Simulation summary

r2SCANh predicts that LiCuMgS$_2$ in P2$_1$/m has a volume of 16 Å³/atom.

DFT (PBE) gives LiBe(BH$_4$)H$_2$ in Cc a volume of 9 Å³/atom.

HSE06 hybrid DFT gives LiNbO3-type zinc metagermanate a volume of 9 Å³/atom.

r2SCAN+D4 predicts that SiPH$_6$Br in Cm has a volume of 15 Å³/atom.

r2SCAN meta-GGA predicts that Rh$_2$Pt$_6$B in P6$_3$/mmc has a volume of 14 Å³/atom.

r2SCAN+rVV10 gives Rb$_2$NbBr$_4$F$_2$ in C2/m a volume of 29 Å³/atom.

r2SCAN meta-GGA gives CsCu$_3$CdF$_{12}$ in R3m a volume of 16 Å³/atom.

r2SCAN meta-GGA gives ZrTlB in P63/mmc a volume of 17 Å³/atom.

r2SCAN meta-GGA predicts that VCrFeSb3 in R3c has a volume of 21 Å³/atom.

r2SCAN+rVV10 gives Cs$_2$Ge$_2$O$_3$ in I2$_1$3 a volume of 22 Å³/atom.

r2SCAN meta-GGA gives EuCuSi in Pnma a volume of 19 Å³/atom.

DFT (PBE) gives RhPS in P2$_1$3 a volume of 15 Å³/atom.

Experimentally, CuInSe2 (I-42d) has a volume of 24.29 Å³/atom (diffraction). r2SCAN meta-GGA gives copper indium selenide in Pna2$_1$ a volume of 25 Å³/atom.

Measurements on AgBiS2 (P-3m1) find a volume of 22.79 Å³/atom (diffraction). DFT (PBE) gives AgBiS2 in P3121 a volume of 24 Å³/atom.

In the lab, SrI2 (Pbca) shows a volume of 41.45 Å³/atom (diffraction). r2SCAN+rVV10 predicts that strontium diiodide in I4$_1$/amd has a volume of 48 Å³/atom.

HSEsol gives defect chalcopyrite mercury gallium telluride a volume of 31 Å³/atom.

DFT (PBE) gives RuGa$_2$ in Fddd a volume of 14 Å³/atom.

r2SCAN meta-GGA gives BaNiVS$_3$ in Cmcm a volume of 20 Å³/atom.

rev-vdW-DF2 gives SiHF3 in R3m a volume of 16 Å³/atom.

r2SCAN+U gives Ba$_8$Co$_8$O$_{23}$ in Cm a volume of 13 Å³/atom.

DFT (PBE) predicts that CrMoCl$_6$ in R3 has a volume of 28 Å³/atom.

DFT (PBE) predicts that VMn$_2$As in Fm$\bar{3}$m has a volume of 12 Å³/atom.

r2SCAN+rVV10 gives RbPd$_3$S$_2$ in C2/m a volume of 20 Å³/atom.

r2SCAN meta-GGA gives NaBe$_4$P$_3$ in P$\bar{3}$m1 a volume of 15 Å³/atom.

DFT (PBE) gives Nd$_4$Te$_3$S$_4$ in C2/m a volume of 31 Å³/atom.

r2SCAN+rVV10 predicts that Y3BiO4I4 in P4mm has a volume of 24 Å³/atom.

r2SCAN meta-GGA predicts that LiSr$_3$NbO$_6$ in R$\bar{3}$c has a volume of 14 Å³/atom.

Measurements on AuCd (Pm-3m) find a volume of 18.30 Å³/atom (diffraction). r2SCAN meta-GGA predicts that AuCd in P$\bar{3}$ has a volume of 19 Å³/atom.

r2SCAN meta-GGA predicts that SrGe(BO$_3$)$_2$ in Pa$\bar{3}$ (nonmagnetic calculation) has a volume of 10 Å³/atom.

r2SCAN meta-GGA gives Co$_7$Mn$_2$Se$_8$ in I$\bar{4}$m2 a volume of 21 Å³/atom.

r2SCAN meta-GGA gives La2Rh3Si in R-3m (no spin) a volume of 19 Å³/atom.

In experiments on HfF4 (C2/c), the volume is 11.89 Å³/atom (diffraction). DFT (PBE) predicts that hafnium fluoride in I4/mmm has a volume of 14 Å³/atom.